Computed values

Task: estimate the Boltzmann transport at a constant relaxation time (r2SCAN's bands fitted to HSE06's, with spin-orbit coupling) result for chalcopyrite SnMgP2 (temperature: 900, bands: hse06, doping: 20).
Answer: constant-relaxation-time thermoelectric power for 10²⁰ holes/cm³ at 900 K 324 μV K⁻¹, conductivity effective mass at a hole concentration of 10²⁰ cm⁻³ and 900 K 0.78 m₀, p-type Fermi surface complexity factor N_v*K* at 10²⁰ cm⁻³ and 900 K 3.8, power factor S²σ at optimal hole doping at 900 K for a relaxation time of 10 fs 74.4 μW/(cm K²), maximum p-type power factor along the best axis at 900 K (τ = 10 fs) 80.3 μW/(cm K²) and p-type PF_best/PF_worst at 900 K and the optimal doping for the best axis 1.1

Q: What does r²SCAN give for Ta4NbC4 [I4/m]?
A: The magnetic moment per atom is 0.00 μ_B/atom.

Q: What does Boltzmann equation in r2SCAN+U give for AgMnVO4 [Pnma]?
A: The average phonon linewidth-to-frequency ratio at 300 K from the Boltzmann transport equation with r2SCAN+U is 12.77 %.

Q: What does PBEsol, quasi-harmonic to first order give for zircon-type ZrSiO4?
A: The mean linear thermal expansivity at 300 K calculated with the PBEsol functional is 2.8 ppm/K, the PBEsol mean coefficient of linear thermal expansion (CLTE) between 300 and 1000 K is 4.0 ppm/K, the mode-averaged Grüneisen parameter at 300 K calculated with the PBEsol functional is 0.69, the PBEsol temperature derivative of pressure at constant volume at 300 K is 1.78 MPa/K, the coefficient of linear thermal expansion parallel to the a axis at 300 K calculated with PBEsol is 2 ppm/K and the CTE along b at 300 K (PBEsol) is 2 ppm/K.
Experiment gives it a linear thermal expansion coefficient of 4.1 10⁻⁶/K (zircon, 298 to 1673 K), a Grüneisen parameter of 0.99 (zircon, from thermal expansion, bulk modulus and specific heat, from elastic constants) and a linear thermal expansion coefficient of 3.7 10⁻⁶/K (zircon, single crystal, in the basal plane).

Q: What does r²SCAN give for ordered ScSe0.75S0.25 [No. 65]?
A: The elastic shear modulus is 47 GPa and the Young's modulus (Y) is 120 GPa.

Task: estimate the HSE06, on the structure from r2SCAN+U result for Sr2Mn(OH)6 [P21/c].
Answer: ε_∞ 2.84

Q: What does PBEsol, from the optical spectrum give for InPtLi2 [No. 216] (wavelength: 532, thickness: 10)?
A: The plasma frequency of the conduction electrons is 7.10 eV.

Task: estimate the r²SCAN result for the (110) surface of SnV2O6 [P42/mnm].
Answer: E_surf 0.67 J/m2

Q: What does rev-vdW-DF2 give for Si2Te [Cmcm]?
A: The V/N is 25.8 Å3/atom.

Q: What does r2SCAN+rVV10 give for MgCN2 [R-3m]?
A: The phonon thermal conductivity κ_ph in the direction where it is highest, from the Boltzmann equation with r2SCAN at 300 K is 27.75 W/m-K.

Q: What does r²SCAN give for AlB2-type ScB2 [P6/mmm]?
A: The bulk modulus B_0 is 196 GPa.
As measured, it has a bulk modulus of 196 GPa (powder, high-pressure X-ray diffraction).

Task: estimate the r2SCAN with the coupling to phonons result for Ga5Zr4 [No. 139].
Answer: Sommerfeld coefficient γ (r2SCAN, SOC-corrected where applicable) 15.64 mJ/(mol K²)